At the r²SCAN level, hexagonal AuPt₄Ba (space group P-6m2) shows a net moment of 0.00 μB per atom. At the r²SCAN level, Sr2ZnO2Cl2 (space group I4/mmm) shows a theoretical band gap of 2.35 eV. When Sr2ZnO2Cl2 (I4/mmm) is measured, the band gap is 3.66 eV (powder, 295 K, diffuse reflectance). At the r²SCAN level, monoclinic Cr₃MnLiS₆ (space group C2) shows a density of 3.61 g/cm³, an energy above competing phases of 34 meV/atom and a cohesive energy of 4.14 eV/atom. At the r2SCAN+rVV10 level, monoclinic PtRaI₆ (space group C2/c) shows an energy of formation of -0.88 eV per atom. At the r2SCAN+U level, FeSn2F6 (space group C2) shows a net moment of 0.00 μB per atom. According to r2SCAN+D4, monoclinic S₃O₄F₆ (space group Cm) has a volume of 14.2 Å³ per atom. At the r2SCAN+rVV10 level, tetragonal Mn₃Cu₂Te₄ (space group P-42m) shows a density of 5.74 g/cm³, an energy above competing phases of 77 meV/atom and a cohesive energy of 3.50 eV/atom. According to r²SCAN, orthorhombic NiLi₅Sb₂ (space group Pmmn) has a volume of 18.3 Å³ per atom. At the HSEsol level, orthorhombic TaAgCs₂S₄ (space group Fddd) shows an energy of formation of -1.20 eV per atom. At the r2SCAN+rVV10 level, trigonal PdBrCl (space group P3m1) shows an energy of formation of -0.53 eV per atom. At the r2SCAN+rVV10 level, Hf3Ge2SiTe3 (space group Pmmn) shows an energy of formation of -0.79 eV per atom. At the r2SCAN+rVV10 level, orthorhombic Ba₄NI₄Cl (space group I222) shows a density of 4.59 g/cm³, an energy above competing phases of 21 meV/atom and a cohesive energy of 4.04 eV/atom. At the r²SCAN level, tetragonal Sr₂BaBN₃ (space group P4/mmm) shows an energy of formation of -1.02 eV per atom. At the HSE06 level, trigonal BiGeTe₃ (space group P-31m) shows a theoretical band gap of 0.83 eV. According to r2SCAN with spin-orbit coupling in second variation, FeIr3 (space group P63/mmc) has an orbital moment of the most magnetic atom in r2SCAN of 0.087 μB. According to r2SCAN+rVV10, orthorhombic Al(OH)F₂·H₂O (space group Cmc2₁) has a volume of 8.3 Å³ per atom. At the r2SCAN+D4 level, hexagonal Cd₃AsSe₄I (space group P6₃mc) shows a net moment of 0.00 μB per atom. At the GGA-PBE level, tetragonal Sc₄NiBN₄ (space group P4/nmm) shows a net moment of 0.00 μB per atom. At the r²SCAN level, monoclinic HfCuLi₂O₄ (space group C2/m) shows a volume of 10.3 Å³ per atom. According to r2SCAN linear response, mean field, rhombohedral Ni₄SrO₅ (space group R-3m) (transition: Néel) has a mean-field Néel temperature by linear response of 507 K. According to r2SCAN+U, monoclinic RuFeLaO₆ (space group P2₁/m) has a density of 5.66 g/cm³ and a states at Fermi level of 0.31 per eV per atom. At the r2SCAN+rVV10 level, orthorhombic MoF₄ (molybdenum(IV) fluoride) (space group Fddd) shows a shear modulus of 51 GPa and a Young's modulus of 131 GPa. At the r2SCAN+U level, KFeOF2 (space group Cm) shows a volume of 12.9 Å³ per atom. According to r²SCAN, Rb3ScP2 (space group Ibam) has an energy of formation of -0.79 eV per atom. According to r2SCAN+rVV10, Na2CdGe2S6 (space group Fdd2) has an energy of formation of -0.80 eV per atom. At the a fit to the RPA's screening (on r2SCAN's bands) level, tetragonal AlPS₄ (aluminium thiophosphate) (space group P-42c) shows an inverse range of the screening of 1.22 Å⁻¹. According to r²SCAN, Be2(BF4)F3 (space group C2) has a volume of 12.6 Å³ per atom. According to r²SCAN, LaMnO(BO3) (space group Pnma) has a largest atomic moment of 4.10 μB, a magnetisation of 0.00 T and a lead of parallel spins over the best other order of -14 meV per magnetic atom. At the GGA-PBE level, hexagonal BeMgSi₂C₃ (space group P6₃/mmc) shows a volume of 9.8 Å³ per atom. At the PBEsol+DMFT at 600 K level, orthorhombic Li₃FeN₂ (lithium nitridoferrate(III)) (space group Ibam) (double counting: following, kelvin: 600) shows a magnetic ions' share of the states at the poorer edge of the gap by DMFT, taken as 0 if there is no gap or a wide band sets it of 42 % and a mean lasting moment of the Fe atoms by DMFT of 4.2 μB. According to r²SCAN, L10 VIr (space group P4/mmm) has a largest atomic moment of 0.67 μB, a magnetisation of 0.00 T, a size of the spin polarisation at Fermi level of 0.0 % and a lead of parallel spins over the best other order of -14.6 meV per magnetic atom. At the r2SCAN+U level, cubic potassium manganese trichloride shows a net moment of 0.00 μB per atom.